| compound | symmetry | system | theory | remark | result | measured |
|---|---|---|---|---|---|---|
| LaAs2FeO6 | R3 | on the lattice of LaSb2FeO6 | DFT (PBEsol) | - | maximum local spin moment 3.922 μB | - |
| NdGeSi | Imma | -1.5% biaxial strain in the (001) plane | DFT (PBE) | - | maximum local spin moment 3.079 μB; direction-averaged in-plane stress σip (positive for tension) -0.545 GPa | - |
| CoNi2Ti2As4 | Cmce | - | DFT (PBE) | - | maximum local spin moment 0.000 μB | - |
| MnSnCl6 | R3 | - | DFT-LDA | - | maximum local spin moment 4.707 μB | - |
| ilmenite-type CoMnO3 | - | - | PBE+U | - | maximum local spin moment 2.960 μB | - |
| MnP2FeO6 | R3 | - | DFT (PBEsol) | - | maximum local spin moment 4.225 μB | - |
| barium iron tantalate | Fm-3m | - | DFT (PBEsol) | - | maximum local spin moment 3.951 μB | - |
| TiVO4 | I-4m2 | - | hybrid DFT (HSE06) | - | maximum local spin moment 0.893 μB | - |
| CdV2P4O14 | P-1 | - | PBE+U | - | maximum local spin moment 1.529 μB | - |
| Cu5NiO4 | Pmn21 | - | PBE+U | - | maximum local spin moment 1.720 μB | - |
| Bi2TiFeO6 | Amm2 | - | RPBE | - | maximum local spin moment 3.174 μB | - |
| La2RuAlO6 | P4/mmm | at 1.5 GPa | DFT (PBE) | doubtful | maximum local spin moment 0.492 μB | - |
| Fe2Pd5Cu3B2 | F-43m | - | DFT (PBE) | - | maximum local spin moment 2.540 μB | - |
| BaMnSb2 | I4/mmm | at 3 GPa | PBE+U | - | maximum local spin moment 4.330 μB | BaMnSb2 (I4/mmm): ordered moment = 3.95 μB (for Mn, at 4 K, by neutron diffraction, on a single crystal) |
| CsNiAlF6 | Imma | - | PBE+U | - | maximum local spin moment 1.850 μB | - |
| manganous sulfide | P6_3/mmc | - | hybrid DFT (HSE06) | - | maximum local spin moment 4.296 μB | MnS (α, Fm-3m): ordered moment = 5 μB (for Mn, 4.2 K) |
| Li3Cr2O5 | Cm | - | DFT (r2SCAN) | - | maximum local spin moment 2.710 μB | - |
| Sc2MnS4 | Fd-3m | - | PW91 | - | maximum local spin moment 4.187 μB | ordered moment = 5.27 μB (cubic spinel, single crystal, for Mn, 1.38 K, single-crystal neutron diffraction refinement) |
| chromic iodide | - | 2D slab | hybrid DFT (HSE06) | - | maximum local spin moment 3.284 μB | - |
| Zn2MnP2O9 | I4cm | - | DFT (r2SCAN) | - | maximum local spin moment 2.600 μB | - |
| CuNiMnO4 | Cmcm | - | PBE+U | - | maximum local spin moment 3.150 μB | - |
| CrMnP2O8 | P2_1/m | - | DFT (r2SCAN) | - | maximum local spin moment 3.790 μB | - |
| RbVFeF7 | Cmcm | - | PBE+U | - | maximum local spin moment 3.790 μB | - |
| Nb2TiVO8 | Cm | - | hybrid DFT (HSE06) | - | maximum local spin moment 1.401 μB | - |